Simulation summary

Q: What does r2SCAN+SOC give for ordered Ta₀.₂Nb₀.₈N [Amm2]?
A: The DOS within ~0.2 eV of EF is 0.062 states/eV per atom.

Task: estimate the DFT (PBEsol) result for 4H-SiC [P63mc] (-1% biaxial strain in the (11-20) plane) (remark: without LO-TO splitting).
Answer: ω_max(Γ) 928 cm⁻¹
Measurements on unstrained SiC (3C (zinc blende), F-43m) find a highest zone-centre phonon of 797.5 cm⁻¹ (292 K, FTIR reflectance).